Calculated properties

Formula	Space group	Functional	Result	observed
monoclinic rubidium lead neptunium sulfide (Rb2PbNpS4)	#10	r²SCAN+rVV10	maximum local spin magnetic moment μ_spin within a sphere 2.96 Bohr magnetons	-
tetragonal V-Pd-In compound VPd9In2	#123	r2SCAN meta-GGA	maximum local spin magnetic moment μ_spin within a sphere 1.47 Bohr magnetons	-
monoclinic PaIBr	#12	r²SCAN+rVV10	maximum local spin magnetic moment μ_spin within a sphere 1.10 Bohr magnetons	-
orthorhombic Sc-Zr-Al compound Sc6ZrAl	#65	r2SCAN meta-GGA	maximum local spin magnetic moment μ_spin within a sphere 0.37 Bohr magnetons	-
monoclinic rubidium protactinium plutonium selenide (Rb2PaPu2Se6)	#12	r²SCAN+rVV10	maximum local spin magnetic moment μ_spin within a sphere 4.83 Bohr magnetons	-
tetragonal Ce-Au-Cd compound CeAu4Cd2	#139	r2SCAN meta-GGA	maximum local spin magnetic moment μ_spin within a sphere 1.00 Bohr magnetons	-
double perovskite Ba2YbRuO6	-	r2SCAN meta-GGA	maximum local spin magnetic moment μ_spin within a sphere 1.54 Bohr magnetons	ordered moment = 2.57 μB (for Ru, 10 K, neutron powder diffraction)
rhombohedral strontium cobalt rhenium oxide (Sr4CoRe2O12)	#166	r²SCAN+U	maximum local spin magnetic moment μ_spin within a sphere 2.62 Bohr magnetons	-
orthorhombic Mn-Ir compound MnIr3	#59	r2SCAN meta-GGA	maximum local spin magnetic moment μ_spin within a sphere 3.40 Bohr magnetons	-
monoclinic GeVSe4	#10	r²SCAN+rVV10	maximum local spin magnetic moment μ_spin within a sphere 1.31 Bohr magnetons	-
orthorhombic vanadium aluminum boride (VAlB4)	#71	r2SCAN meta-GGA	maximum local spin magnetic moment μ_spin within a sphere 0.87 Bohr magnetons	-
Na2MnSi2O6	Pnnm	r²SCAN+U	maximum local spin magnetic moment μ_spin within a sphere 4.28 Bohr magnetons; splitting between spin-up and spin-down bands averaged over the top 1 eV of filled states 0.000 eV; mean spin splitting ⟨ΔEs⟩ of the empty bands (lowest 1 eV) 0.005 eV; altermagnetic stabilisation energy, min E_other − min EAM -0.1 meV per magnetic atom	-
monoclinic calcium manganese oxide (CaMn3O6)	#14	r²SCAN+U	maximum local spin magnetic moment μ_spin within a sphere 3.31 Bohr magnetons; altermagnetic stabilisation energy, min E_other − min EAM -4.1 meV per magnetic atom	-
tetragonal Cr-Pd-Pt compound CrPdPt2	#123	r2SCAN meta-GGA	maximum local spin magnetic moment μ_spin within a sphere 2.80 Bohr magnetons	-
orthorhombic Mn-Ru-Ga compound Mn2Ru3Ga	#65	r2SCAN meta-GGA	maximum local spin magnetic moment μ_spin within a sphere 3.36 Bohr magnetons	-
monoclinic La-Fe-Al compound LaFeAl	#12	r2SCAN meta-GGA	maximum local spin magnetic moment μ_spin within a sphere 2.32 Bohr magnetons	-